- orthorhombic CoTe2: r²SCAN average volume per atom 22.4 A^3/atom; vs experiment: volume 21.60 Å³/atom (diffraction)
- Sr2La8TiSi5O26 (space group P1, no. 1): r²SCAN average volume per atom 14.3 A^3/atom
- Ag2CuAsSe4 (space group I-4, no. 82): r²SCAN average volume per atom 24.3 A^3/atom
- Gd3Ni7B2 (space group P6_3/mmc, no. 194): r²SCAN average volume per atom 13.2 A^3/atom
- CdAu2GeSe2S2 (space group C2, no. 5): r2SCAN+rVV10 average volume per atom 23.5 A^3/atom
- Nb3Te2 (space group I4/mmm, no. 139): r2SCAN+rVV10 average volume per atom 22.6 A^3/atom
- SmCuSb2 (space group P4/nmm, no. 129): r²SCAN average volume per atom 23.5 A^3/atom
- ZrMnGe2 (space group Pbam), no spin: r²SCAN average volume per atom 15.4 A^3/atom
- SrIBr (space group Pnma, no. 62): r2SCAN+rVV10 average volume per atom 37.0 A^3/atom
- Ag3Sb4Te8 (space group P2/m, no. 10): r2SCAN+rVV10 average volume per atom 31.6 A^3/atom
- Y2PdAs2 (space group P6_3mc, no. 186): r²SCAN average volume per atom 22.0 A^3/atom
- Ca2TaMoO6 (space group P2_1/c, no. 14): r2SCAN+U+rVV10 average volume per atom 12.2 A^3/atom
- Ag3SnP7 (space group P2_1/m, no. 11): r²SCAN average volume per atom 20.1 A^3/atom; vs experiment: volume 19.82 Å³/atom (diffraction)
- La12Ni23Rh36Be (space group P-6m2, no. 187): GGA-PBEsol average volume per atom 15.6 A^3/atom
- KMo3Te3 (space group P6_3/m, no. 176): r2SCAN+rVV10 average volume per atom 26.4 A^3/atom
- Ti4Zn3Ga (space group Pmmm): GGA-PBEsol average volume per atom 14.9 A^3/atom
- Ti2AlB2 (space group Cmmm): r²SCAN average volume per atom 11.3 A^3/atom
- Rb2HgGeTe4 (space group I-42m): r2SCAN+rVV10 average volume per atom 34.8 A^3/atom
- Hf3B4 (space group Immm, no. 71): r2SCAN+rVV10 average volume per atom 11.5 A^3/atom
- Ti2Ni3Si (space group P6_3/mmc, no. 194): r²SCAN average volume per atom 12.4 A^3/atom
- GaAl2Sb3 (space group Cc): r2SCAN+rVV10 average volume per atom 28.9 A^3/atom
- PbZr4S8 (space group R-3m, no. 166): r²SCAN average volume per atom 25.1 A^3/atom
- La3AuO (space group Pm-3m, no. 221): r2SCAN+rVV10 average volume per atom 24.6 A^3/atom
- Ca2Cu2Si (space group C2/c, no. 15): r²SCAN average volume per atom 19.4 A^3/atom
- orthorhombic CrVO4: r²SCAN average volume per atom 11.4 A^3/atom; vs experiment: volume 11.38 Å³/atom (diffraction)
- rocksalt TiC, NM calculation: r²SCAN average volume per atom 10.1 A^3/atom; vs experiment: TiC (Fm-3m): volume 10.13 Å³/atom (diffraction)
- Li2BaZn (space group R3m, no. 160): rev-vdW-DF2 average volume per atom 28.2 A^3/atom
- ZrBe16Ge15As32 (space group P-4): r2SCANh average volume per atom 19.8 A^3/atom
- Sr3CaO4 (space group Pm-3m, no. 221): r²SCAN average volume per atom 16.4 A^3/atom
- Ho2O3 (space group P-3m1, no. 164): r²SCAN average volume per atom 13.2 A^3/atom; vs experiment: Ho2O3 (Ia-3): volume 14.80 Å³/atom (diffraction)
- Ba4PbBi3O12 (space group C2/m): r²SCAN average volume per atom 16.4 A^3/atom
- mitrofanovite Pt3Te4: rev-vdW-DF2 average volume per atom 23.9 A^3/atom; vs experiment: volume 23.21 Å³/atom (diffraction)